First-principles data

| Crystal | Space group | Case | Functional | Remark | Result | observed |
|---|---|---|---|---|---|---|
| Al4As3Sb | Amm2 | on the lattice of Ga4As3Sb | PBEsol | - | shear modulus (Hill average) 36.02 GPa; Young's modulus (Hill average) 92.22 GPa; Poisson's ratio (Hill average) 0.280; longitudinal speed of sound in a polycrystal 5.494 km/s; transverse speed of sound in a polycrystal 3.037 km/s | - |
| trigonal Cd5ZnS3Se3 | P3m1 | - | MACE-MPA-0 (machine-learned potential) | - | shear modulus (Hill average) 14.95 GPa; Young's modulus (Hill average) 40.53 GPa; elastic constant C11 71.48 GPa; elastic constant C12 36.00 GPa; elastic constant C13 31.26 GPa; elastic constant C33 81.43 GPa | - |
| VCoNiSi6 | I4mm | - | MACE-MPA-0 (machine-learned potential) | - | shear modulus (Hill average) 56.16 GPa; Young's modulus (Hill average) 148.9 GPa; elastic constant C11 200.3 GPa; elastic constant C12 93.53 GPa; elastic constant C13 125.5 GPa; elastic constant C33 199.4 GPa | - |
| rhombohedral InAlO3 | R32 | - | MACE-MPA-0 (machine-learned potential) | - | shear modulus (Hill average) 86.38 GPa; Young's modulus (Hill average) 224.4 GPa; elastic constant C11 331.6 GPa; elastic constant C12 156.3 GPa; elastic constant C13 109.3 GPa; elastic constant C33 277.4 GPa | - |
| rhombohedral Ti4FeIr2Ni | R-3m | - | MACE-MPA-0 (machine-learned potential) | - | shear modulus (Hill average) 43.21 GPa; Young's modulus (Hill average) 119.9 GPa; elastic constant C11 261.7 GPa; elastic constant C12 152.3 GPa; elastic constant C13 122.5 GPa; elastic constant C33 288.1 GPa | - |
| PtPdNi2Ge4 | Pm | - | MACE-MPA-0 (machine-learned potential) | - | shear modulus (Hill average) 45.55 GPa; Young's modulus (Hill average) 121.8 GPa; Poisson's ratio (Hill average) 0.336; longitudinal speed of sound in a polycrystal 4.380 km/s; transverse speed of sound in a polycrystal 2.175 km/s; elastic Debye temperature 292.8 K | - |
| cubic ZnTe | F-43m | - | PBEsol | doubtful | shear modulus (Hill average) 24.09 GPa; Young's modulus (Hill average) 62.89 GPa; elastic constant C11 74.77 GPa; elastic constant C12 43.44 GPa; elastic constant C44 32.15 GPa; Poisson's ratio (Hill average) 0.305 | shear modulus 23.5 GPa, Young's modulus 61.1 GPa, C11 71.34 GPa (cubic, single crystal, 298 K, constant E), C12 40.9 GPa (cubic), C44 30.8 GPa (cubic), Poisson's ratio 0.3 (isotropic average of measured elastic constants) |
| rhombohedral SiMoN2 | R-3m | - | PET-OMAD-S (machine-learned potential) | - | shear modulus (Hill average) 228.0 GPa; Young's modulus (Hill average) 550.4 GPa; elastic constant C11 643.2 GPa; elastic constant C12 178.3 GPa; elastic constant C13 138.4 GPa; elastic constant C33 624.9 GPa | - |